C5H5N5O2 (P-1): theory against experiment

Volume
- calculated, r2SCAN+rVV10: 9.69 Å³/atom
- experiment: 10.46 Å³/atom (295 K, diffraction)